First-principles data

Ba4MnNiO6 (No. 9) by PBE+U → volume 18 Å³/atom
FeP2S4 (Pnma), at 3 GPa by r²SCAN (remark: doubtful) → volume 17 Å³/atom
ScGaN2 (R-3m) by PBEsol → volume 10 Å³/atom
Rb2AgYCl6 (Fm-3m) by PBEsol → volume 29 Å³/atom
PbSiGe2 (No. 25), uniaxial strain ε = +1.6% along [100] by PBE → volume 28 Å³/atom
Ge4S2SeTe (No. 6) by LDA → volume 21 Å³/atom
Ba2BiTaO6 (No. 12) by PBEsol → volume 16 Å³/atom
body-centered tetragonal indium by PW91 → volume 28 Å³/atom; vs expt.: volume = 25.49 Å³/atom (diffraction)
PtTe (No. 194) by SevenNet-0 (machine-learned potential) → volume 22 Å³/atom; vs expt.: volume = 19.93 Å³/atom (diffraction)
GdYO3 (No. 156) by MACE-MPA-0+D3(BJ) (machine-learned potential) → volume 14 Å³/atom
YLuAl2O6 (No. 121) by PBE → volume 10 Å³/atom
TaW2Ge3Si3 (No. 107) by PET-OMat-S (machine-learned potential) → volume 15 Å³/atom
Fe2CoNi5 (No. 47) by PBE → volume 11 Å³/atom
silicon dioxide (SiO2) (No. 180), uniaxial strain ε = +1% along [11-20] by non-SCC DFTB (tight binding) → volume 13 Å³/atom; vs expt.: unstrained SiO2 (P6222): volume = 13.23 Å³/atom (diffraction)
rock-salt ZrN (Fm-3m) by rSCAN → volume 12 Å³/atom; vs expt.: volume = 11.99 Å³/atom (diffraction)
Ti2Ru3Al3 (No. 115) by PBE → volume 15 Å³/atom
Ruddlesden-Popper strontium orthostannate (No. 139) by PBEsol → volume 15 Å³/atom
In3Ga2AlN6 (No. 156) by PBEsol → volume 13 Å³/atom
rock salt potassium iodide, uniaxial strain ε = -1.5% along [110] by PET-MAD-S 1.6 (machine-learned potential) → volume 44 Å³/atom; vs expt.: unstrained KI (Fm-3m): volume = 44.09 Å³/atom (diffraction)
SnO2 (P42/nmc) by rigid-ion Morse (force field) → volume 12 Å³/atom; vs expt.: SnO2 (P42/mnm): volume = 11.91 Å³/atom (diffraction)
CsCl-type IrGa by PBEsol → volume 14 Å³/atom; vs expt.: volume = 13.55 Å³/atom (diffraction)
RuNiCu2 (No. 25) by PBE → volume 12 Å³/atom
LiCuCl2 (R-3m), at 9 GPa by r²SCAN → volume 14 Å³/atom
Pb4C3Ge (No. 38) by PET-MAD-S 1.6 (machine-learned potential) → volume 22 Å³/atom